DFT results

DFT (PBE) run on MoMnCo21B6 (F-43m) finished: formation enthalpy = -0.2 eV atom⁻¹
PET-OMat-S (machine-learned potential) run on hexagonal manganese sulfide (MnS) (P63/mmc) finished: formation enthalpy = -0.5 eV atom⁻¹; vs measured: MnS (green, I, Fm-3m): formation enthalpy -48.8 kcal/mol
DFT (PBE) run on S2Se2SnTi, two-dimensional crystal finished: formation enthalpy = -0.7 eV atom⁻¹
WC run on monoclinic F8KMg2Sc (Cm) finished: formation enthalpy = -3.5 eV atom⁻¹
DFT (PBE) run on Y2InN3 (I4/mmm) finished: formation enthalpy = -1.0 eV atom⁻¹
DFT (PBEsol) run on cubic barium titanate (Pm-3m) finished: formation enthalpy = -3.2 eV atom⁻¹; vs measured: BaTiO3 (P4mm): formation enthalpy -1660 kJ/mol (298 K, Barin's thermochemical tables)
MS2 run on rhombohedral C2GeSi2 (R3m) (remark: doubtful: it includes the strain energy of another functional's geometry) finished: formation enthalpy = 0.2 eV atom⁻¹
PBE+D3(BJ) run on trigonal MoS3Se5W3 (P3m1) finished: formation enthalpy = -0.7 eV atom⁻¹
PET-OMat-S (machine-learned potential) run on AuAgPdSn (P3m1) finished: formation enthalpy = 0.0 eV atom⁻¹
rev-vdW-DF2 run on rhombohedral C5GeSn4 (R3m) finished: formation enthalpy = 1.0 eV atom⁻¹
DFT (PBEsol) run on NiAgIn2 (P2/m) finished: formation enthalpy = -0.1 eV atom⁻¹
r2SCAN meta-GGA run on PtCuAl2 (P4/mmm) finished: formation enthalpy = -0.6 eV atom⁻¹
DFT (PBEsol) run on rhombohedral C2TaTi (R-3m) finished: formation enthalpy = -0.9 eV atom⁻¹
r2SCAN meta-GGA run on orthorhombic O5SeSn (Pnma) (remark: doubtful: it includes the strain energy of another functional's geometry) finished: formation enthalpy = -0.9 eV atom⁻¹
DFT (PBE) run on orthorhombic B3RhV3 (Cmcm) finished: formation enthalpy = -0.6 eV atom⁻¹
DFT (PBEsol) run on tetragonal Ge4Nb3Sb2TaZn2 (I4mm) finished: formation enthalpy = -0.1 eV atom⁻¹